Calculated properties

| compound | space group | case | method | remark | result | measured |
|---|---|---|---|---|---|---|
| tetragonal RbCdCl$_{2}$Br | P4/mmm | -1% uniaxial strain along [001] | LDA | - | calculated band gap 1.0 eV | - |
| cubic Ti$_{2}$MoCu | Fm$\bar{3}$m | - | r2SCAN | - | ρ$_{calc}$ 7.096 g/cm3; average nearest-neighbor distance 2.687 Å; a 6.205 Å; average of the 8 shortest interatomic distances from the Cu site 2.687 Å | - |
| orthorhombic AgAu$_{2}$Pb | Cmc2$_{1}$ | - | HSE06 | doubtful | electronic density of states near the Fermi level (within about 0.2 eV) 0.262 states/eV per atom | - |
| tetragonal HfWO$_{4}$ | I4$_{1}$md | on the lattice of IrWO4 | optB88-vdW | - | calculated band gap 0.0 eV | - |
| cubic NbAu$_{2}$ | Fd$\bar{3}$m | - | PBEsol | - | Poisson's ratio (Voigt–Reuss–Hill average) 0.413; speed of sound (longitudinal, polycrystalline) 3.944 km s⁻¹; polycrystalline shear wave velocity 1.518 km s⁻¹; elastic Debye temperature θ$_{D}$ 196.9 K | - |
| trigonal NbTiMoS$_{6}$ | P3m1 | +1% biaxial strain in the (0001) plane | r2SCAN+D3(BJ) | - | V/N 19 Å^3/atom | - |
| cubic CoRu$_{2}$Sb | Fm$\bar{3}$m | +3% biaxial strain in the (111) plane, other dimensions held | HSE06 | - | calculated band gap 0.0 eV | - |
| tetragonal NbCo$_{6}$Mo | P4/mmm | - | SevenNet-l3i5 (machine-learned potential) | - | lowest optical-branch frequency at the BZ center (negative for an imaginary mode) 29.54 cm^-1 | - |
| tetragonal MgV$_{2}$O$_{4}$ | I4$_{1}$/amd | - | PBEsol+SOC | - | largest local magnetic moment (spin contribution) 1.580 μ_B; largest orbital moment magnitude on any atom 0.052 μ_B | ordered moment = 0.7 μB (for V, neutron diffraction) |
| orthorhombic CoAu$_{3}$Ni$_{3}$ | Imm2 | - | PBEsol | - | electronic density of states near the Fermi level (within about 0.2 eV) 1.109 states/eV per atom; spin polarization near the Fermi level -57.79 %; largest local magnetic moment (spin contribution) 1.823 μ_B | - |
| orthorhombic Zn$_{7}$Cu | Fmmm | -1.5% biaxial strain in the (010) plane | HSE06 | doubtful | E$_{strain}$ 3.539 meV/atom | - |
| GaBN2 | R3m | - | r2SCAN | - | elastic stiffness coefficient c$_{13}$ 111.8 GPa; elastic stiffness coefficient c$_{33}$ 690.3 GPa; elastic stiffness coefficient c$_{44}$ 125.9 GPa; Poisson's ratio (Voigt–Reuss–Hill average) 0.292; hardness (Vickers, empirical estimate) 18.34 GPa; speed of sound (longitudinal, polycrystalline) 8.898 km s⁻¹ | - |
| hexagonal Cr$_{4}$MoN$_{3}$ | P6$_{3}$/mmc | - | mBEEF | - | magnetic moment 0.0 μB/atom | - |
| rhombohedral CaS$_{2}$C$_{2}$O$_{6}$F$_{6}$ | R$\bar{3}$ | +1.2% biaxial strain in the (0001) plane | r2SCAN+D3(BJ) | - | CBM effective mass 0.88 m_0 | - |
| K3Cd2F7 | I4/mmm | on the lattice of K3Zn2F7 | DD-RSH-CAM | - | calculated direct band gap 11.01 eV; median of the energy distribution of optical transitions 22.36 eV | - |
| orthorhombic YScGaN$_{3}$ | Imm2 | - | r2SCAN | - | a 3.209 Å; lattice parameter b 4.694 Å; lattice constant c 9.554 Å; ρ$_{calc}$ 5.668 g/cm3; average nearest-neighbor distance 2.202 Å | - |